DFT results

Cu4Hg2PbGeS6Se2 (space group Cm)
functional: r²SCAN
average distance from Pb to its 4 nearest neighbors: 2.582 angstrom
average distance from Ge to its 4 nearest neighbors: 2.321 angstrom

NbPd2 (space group Fmmm)
functional: HISS
volume per atom: 15.7 A^3/atom

Hf2ZrSnO8 (space group P-42m)
functional: PBEsol
arithmetic mean of the Voigt and Reuss shear moduli: 58.06 GPa
polycrystalline Young's modulus (Hill): 160.8 GPa
formation energy referenced to the P-43m phases of Zr3SnO8 and Hf3SnO8: -0.169 meV per atom
Poisson's ratio (Voigt–Reuss–Hill average): 0.385
longitudinal wave speed cL in a polycrystal: 5.958 km s⁻¹
S-wave velocity of the polycrystalline material: 2.578 km s⁻¹

Mg15Sb (space group P-6m2), neutral V_Mg defect (site 2 of 5), 48-atom supercell, Sb-rich conditions
functional: LDA
remark: doubtful: it includes the strain energy of another functional's geometry
formation energy E_f: 0.98 eV

BaAlSnH (space group P3m1), neutral V_H defect, supercell of 36 atoms
functional: LDA
calculated energy gap between occupied and unoccupied states: 0.000 eV

Pd2AgCu9Sn4 (space group Pm), Au substituting for Cu (site 3 of 9), 1 in 18
functional: r²SCAN
unit-cell parameter a: 4.767 angstrom
cell parameter along the b axis: 4.409 angstrom
c lattice constant: 11.45 angstrom
average distance from the dopant site to its 12 nearest neighbors: 2.816 angstrom
volumetric strain based on volume per atom: 1.592 %

BiSbO3 (space group P2_1)
functional: SevenNet-0 (machine-learned potential)
E_form: -1.30 eV/atom

ordered Hf0.5Zr0.5STe, neutral V_Te defect (next to 2 Hf and 1 Zr) in a sheet, supercell size: 36 atoms, reference: pure elements
functional: HSE06
remark: doubtful: it includes the strain energy of another functional's geometry
formation energy E_f: 2.67 eV

BaCuP2O7 (space group P-1)
functional: HSE06
calculated energy gap between occupied and unoccupied states: 3.988 eV
largest local magnetic moment (spin contribution): 0.799 μB

ilmenite-type ZnSiO3, Pt_Zn defect, 25% Pt substitution
functional: PBEsol+U
total spin magnetic moment of the cell: 2 μB
largest local magnetic moment (spin contribution): 1.093 μB

AlBr3 (space group C2/m)
functional: HSE06+D3
volume per atom: 28.1 A^3/atom
experimental value: AlBr3 (P21/c): volume = 34.16 Å³/atom (293 K, diffraction)

CrSnS2 (space group P-1), N_S defect, substituted fraction x = 1/16
functional: LDA
average DOS within approximately ±0.4 eV of the Fermi level: 0.429 states/eV per atom
spin polarization ratio near the Fermi energy: 3.17 %
total spin magnetic moment of the cell: 0.300 μB
largest local magnetic moment (spin contribution): 2.252 μB

Ta3TiMo2Pt2 (space group I4mm)
functional: HSEsol
calculated band gap: 0.00 eV

RhNiP(100) slab (space group P4/nmm), 5.2 Å thin film
functional: PBEsol
work function Φ: 5.07 eV

V3S4(010) slab (space group C2/m), 6.4 Å thin film
functional: PBEsol
remark: not the ground state; doubtful: this method may have relaxed the cell to another structure than the given one
magnetic moment: 0.24 μB per atom

BaCa2Zn2Ga2(11-20) slab (space group R-3m), 11.4 Å thin film
functional: BEEF-vdW
average DOS within approximately ±0.2 eV of the Fermi level: 0.595 states/eV per atom

Mg3CdO4 (space group Cmmm), N substituting for O (next to 1 Cd and 5 Mg), 1 in 16
functional: LDA
remark: doubtful: it includes the strain energy of another functional's geometry
energy of substitution: 5.27 eV

cubic Sc2O3 (space group Ia-3), Ta_Sc defect (site 1 of 2), substituted fraction x = 1/16
functional: HSE06
calculated largest energy gap near the Fermi level: 4.583 eV
calculated energy gap between occupied and unoccupied states: 0.468 eV
largest local magnetic moment (spin contribution): 1.187 μB
experimental value: undoped Sc2O3 (cubic, Ia-3): band gap = 6.0 eV

C14 TaCo2 (space group P6_3/mmc), Sc_Ta defect, substituted fraction x = 1/12
functional: PBEsol
energy of substitution: -0.01 eV

BaAgAlH6 (space group F-43m), neutral V_Al defect, supercell size: 36 atoms, reference: pure elements
functional: r²SCAN
remark: doubtful: it includes the strain energy of another functional's geometry
formation energy E_f: 2.97 eV

RaAg2SnSe4(010) slab (space group I222), 11.3 Å thin film
functional: HISS
ionization potential: 6.20 eV

In2Te(100) slab (space group Cmcm), 6.5 Å thin film
functional: LDA
average DOS within approximately ±0.2 eV of the Fermi level: 0.370 states/eV per atom

Ga3Bi (space group P6_3/mmc)
functional: OFR2
remark: doubtful
average DOS within approximately ±0.2 eV of the Fermi level: 0.367 states/eV per atom

Zr5ZnSb3 (space group P6_3/mcm), neutral V_Zr defect (8-fold site), supercell of 36 atoms
functional: r²SCAN
average nearest-neighbor outward relaxation at the defect site: -0.041 angstrom
displacement d_max of the most displaced host atom: 0.067 angstrom

Ba2MgB2S6 (space group C2/m), (100) surface, 5.0 Å film
functional: PBEsol
ionization potential: 4.24 eV

LiSc2BiO6 (space group R3)
functional: PBEsol
bulk modulus B: 112 GPa

ordered Zr0.6Ti0.4N(010) slab (space group Immm), 4.4 Å thin film
functional: LDA
work function Φ: 3.06 eV

Zn7Al (space group C2/m), neutral H_i defect, supercell of 32 atoms
functional: PBEsol
remark: doubtful
average DOS within approximately ±0.4 eV of the Fermi level: 0.310 states/eV per atom

RbGaP(010) slab (space group C2/m), 7.9 Å thin film
functional: PBEsol
surface energy per unit area: 0.43 J/m^2

RhNi (space group I4_1/amd), neutral V_Ni defect, 36-atom supercell, Rh-rich conditions
functional: BEEF-vdW
remark: doubtful: it includes the strain energy of another functional's geometry
formation energy E_f: 1.21 eV

InGa6P3As4 (space group Cm), Sn_Ga defect (site 1 of 6), substituted fraction x = 1/18
functional: LDA
calculated energy gap between occupied and unoccupied states: 0.000 eV

Y5Rh2Au (space group Fmmm)
functional: r²SCAN
unit-cell parameter a: 10.70 angstrom
cell parameter along the b axis: 10.72 angstrom
c lattice constant: 13.58 angstrom